Computed values

When La5Pb3 in P63/mcm is calculated with SCAN, the density of states within about 0.4 eV of the Fermi level is 0.901 states/eV per atom.
We ran DFT-PBE on ordered Cd0.5Zn0.5O in R3m and found that its volume is 14.6 Å³ per atom.
We ran vdW-DF2 on RbBiRu2O6 in P4/mmm and found that its density of states within about 0.2 eV of the Fermi level is 0.549 states/eV per atom.
When a two-dimensional (2D) nanosheet of ordered Hf0.5Ti0.5Se5 is calculated with DFT-PBE, the work function is 4.70 eV.
When GeSi2O6 in C222 is calculated with PBE+D3(BJ), the computed band gap is 4.47 eV.
We ran DFT-PBE on CaZrGe2Si2 in Imm2 and found that its formation energy is -0.28 eV per atom.
We ran MACE-MPA-0 (machine-learned potential) on MgNi2P in Pnma and found that its volume is 13.0 Å³ per atom.
We ran WC on ordered Sn0.125Si0.875 in I-42m and found that its computed band gap is 0.38 eV.
When ordered Hg0.5Cd0.5S0.75Se0.25 in P3m1 is calculated with PBE+D3, the volume is 26.6 Å³ per atom.
We ran DFT-PBEsol on ordered Ba0.5Ca0.5ZrO3 in I-42m and found that its formation energy is -3.36 eV per atom.
We ran DFT-PBEsol on ordered Zr0.4Ti0.6N in C2/m and found that its formation energy is -1.91 eV per atom.
When SiGe in Pmm2 (-1.5% biaxial strain in the (001) plane) is calculated with PET-MAD-S 1.6 (machine-learned potential), the energy relative to the unstrained cell is 4.070 meV/atom and the mean in-plane stress, positive in tension is -2.069 GPa.
When fcc copper is calculated with DFT-PBE, the volume is 11.8 Å³ per atom. When it is measured, the volume is 11.50 Å³/atom (diffraction).
When Sn2Si3CGe4 in Imm2 (+2% biaxial strain in the (001) plane) is calculated with DFT-r2SCAN, the longest distance from C to its first shell of neighbours is 2.332 Å and the strain normal to the (001) plane is -1.605 %.
When Sr2HfZrO6 in Fm-3m is calculated with DFT-r2SCAN (remark: doubtful: it includes the strain energy of another functional's geometry), the formation energy is -3.66 eV per atom.
We ran DFT (LDA) on MoCoNi2 in F-43m and found that its density of states within about 0.2 eV of the Fermi level is 1.246 states/eV per atom, its mean Fermi velocity is 1.921 10⁵ m/s and its largest spin moment on one atom is 0.000 μB.
When a sheet of Bi3SbS3Te3 (+1% biaxial strain in its plane) is calculated with DFT-PBE, the electron effective mass is 0.11 electron masses.
When CrNbO4 in Cmmm (spins alternating (001) planes) is calculated with PBEsol+U (remark: doubtful: it includes the strain energy of another functional's geometry), the energy relative to the ferromagnetic start is 2.13 meV per Cr atom.
When CsRbSnCl6 in F-43m is calculated with DFT-PBE (remark: doubtful), the hole mass (harmonic mean over directions) is 2.025 m_e.
When hexagonal Gd2O3 in P-3m1 is calculated with MACE-MPA-0 (machine-learned potential), the energy relative to the C2/m structure is 13.74 meV/atom.
When TiLi2Al in Fm-3m is calculated with DFT-r2SCAN (remark: without LO-TO splitting), the highest zone-center phonon is 478 cm⁻¹.
We ran DFT-PBE on WMo3 in P4/mmm (+1.5% biaxial strain in the (001) plane) and found that its density of states within about 0.2 eV of the Fermi level is 0.564 states/eV per atom and its mean Fermi velocity is 4.812 10⁵ m/s.
When AlCu in P-6m2 (-2% uniaxial strain along [1-100]) is calculated with DFT (LDA), the volume is 12.6 Å³ per atom. When unstrained AlCu (C2/m) is measured, the volume is 14.03 Å³/atom (diffraction).
When LaMnRuSi2 in I-4m2 (+3% uniaxial strain along [100]) is calculated with DFT-PBEsol, the density of states within about 0.2 eV of the Fermi level is 0.549 states/eV per atom, the spin polarisation near the Fermi level is -14.76 %, the largest spin moment on one atom is 2.418 μB, the energy relative to the unstrained cell is 7.568 meV/atom and the uniaxial stress, positive in tension is 4.701 GPa.